Simulation summary

Q: What does DFT (PBEsol) give for Cs2NaCdF6 in Fm-3m, no. 225 ((001) in-plane biaxial strain of +1.2%)?
A: The cell volume per atom is 18 Å^3/atom.

Q: What does PET-OMat-S (machine-learned potential) give for TiNiSi4 in R-3m (+1.5% uniaxial strain along [11-20])?
A: The cell volume per atom is 15 Å^3/atom.

Task: estimate the DFT-LDA result for Hf2ZrS3Se3 in P3m1 (at 2 GPa).
Answer: cell volume per atom 21 Å^3/atom

Q: What does GFN1-xTB (tight binding) give for In4NP2As in R3m, no. 160 (P = 4 GPa)?
A: The cell volume per atom is 23 Å^3/atom.

Task: estimate the rVV10 result for NbPt2S2Se4 in P3m1, no. 156.
Answer: cell volume per atom 22 Å^3/atom

Q: What does DFT (r2SCAN) give for Sc2LiGa3 in P3m1, no. 156?
A: The cell volume per atom is 18 Å^3/atom.

Q: What does SevenNet-0+D3(BJ) (machine-learned potential) give for BTe in Fmm2, no. 42 (remark: doubtful: it relaxed to a cell whose proportions differ from the given one's by over 8%)?
A: The cell volume per atom is 19 Å^3/atom.

Q: What does DFT (r2SCAN) give for AlB4N5 in R3m, no. 160 ((0001) in-plane biaxial strain of +0.5%)?
A: The cell volume per atom is 7 Å^3/atom.

Q: What does DFT (r2SCAN) give for Ti6IrBi in Pm-3, no. 200 ((001) in-plane biaxial strain of +1.5%)?
A: The cell volume per atom is 17 Å^3/atom.

Q: What does vdW-DF2 give for In2GaTe3 in P-3m1, no. 164 ((0001) in-plane biaxial strain of +1%)?
A: The cell volume per atom is 35 Å^3/atom.

Task: estimate the SOGGA11 result for ordered Ba0.5Ca0.5Pd2Zn2 in Cmmm, no. 65.
Answer: cell volume per atom 21 Å^3/atom

Task: estimate the optB88-vdW result for LaPtIn3 in I4mm, no. 107.
Answer: cell volume per atom 26 Å^3/atom

Q: What does hybrid DFT (HSE06) give for HfZr2Co3Zn3In3 in Imm2, no. 44 ((001) in-plane biaxial strain of +1.5%)?
A: The cell volume per atom is 16 Å^3/atom.

Q: What does PET-OMat-S (machine-learned potential) give for Ni5InP in P4/mmm, no. 123?
A: The cell volume per atom is 12 Å^3/atom.

Task: estimate the DFT (PBEsol) result for gallium antimonide-I.
Answer: cell volume per atom 29 Å^3/atom

Task: estimate the DFT (PBEsol) result for Ge3SSeTe in Cm, no. 8.
Answer: cell volume per atom 22 Å^3/atom

Q: What does r2SCAN-L give for ordered CdSe0.8Te0.2 in R3m, no. 160?
A: The cell volume per atom is 30 Å^3/atom.

Task: estimate the MS-B86bl result for normal spinel magnesium aluminate ((111) in-plane biaxial strain of -0.8%).
Answer: cell volume per atom 10 Å^3/atom
In the lab, unstrained MgAl2O4 (Fd-3m) shows a volume of 9.45 Å³/atom (diffraction).

Q: What does DFT (r2SCAN) give for RbSrCO3F in P-6m2, no. 187 ((10-10) in-plane biaxial strain of +1%)?
A: The cell volume per atom is 17 Å^3/atom.
In experiments on unstrained RbSrCO3F (P-6m2), the volume is 16.65 Å³/atom (293 K, diffraction).

Task: estimate the HISS+SOC result for LiPd2Sn in Fm-3m, no. 225.
Answer: cell volume per atom 15 Å^3/atom
Experimentally, it has a volume of 15.36 Å³/atom (diffraction).

Q: What does DFT-LDA give for PbGe3O8 in Cmmm, no. 65?
A: The cell volume per atom is 10 Å^3/atom.

Q: What does DFT (r2SCAN) give for Ni2CuMg3 in P-3m1?
A: The cell volume per atom is 14 Å^3/atom.

Q: What does DFT (r2SCAN) give for Ni3Sn in I4/mmm?
A: The cell volume per atom is 13 Å^3/atom.
In experiments on Ni3Sn (Fm-3m), the volume is 13.37 Å³/atom (diffraction).

Task: estimate the PET-OMAD-S (machine-learned potential) result for In3PAs2 in Imm2, no. 44.
Answer: cell volume per atom 27 Å^3/atom

Q: What does DFT (PBEsol) give for GaAlN2 in I-42d?
A: The cell volume per atom is 11 Å^3/atom.

Task: estimate the DFT (r2SCAN) result for Al6P3AsSb2 in P3m1, no. 156 (uniaxial strain ∥ [0001]: -0.5%).
Answer: cell volume per atom 24 Å^3/atom

Q: What does DFT-LDA give for ordered Cs0.5Rb0.5Te in Pmc21, no. 26 ((001) in-plane biaxial strain of -1%)?
A: The cell volume per atom is 38 Å^3/atom.

Task: estimate the AM05 result for Cu3O in P-31m, no. 162 (P = 12 GPa).
Answer: cell volume per atom 10 Å^3/atom

Task: estimate the vdW-DF-cx result for Ba2SnSbO6 in Fm-3m, no. 225.
Answer: cell volume per atom 15 Å^3/atom

Q: What does hybrid DFT (HSE06) give for Cs5RbCl2Br4 in C2/m, no. 12?
A: The cell volume per atom is 47 Å^3/atom.

Q: What does DFT (PBEsol) give for TiNbMoCu in F-43m, no. 216 ((001) in-plane biaxial strain of -0.5%)?
A: The cell volume per atom is 15 Å^3/atom.

Q: What does rSCAN give for BeCu2Br4 in I-42m, no. 121?
A: The cell volume per atom is 24 Å^3/atom.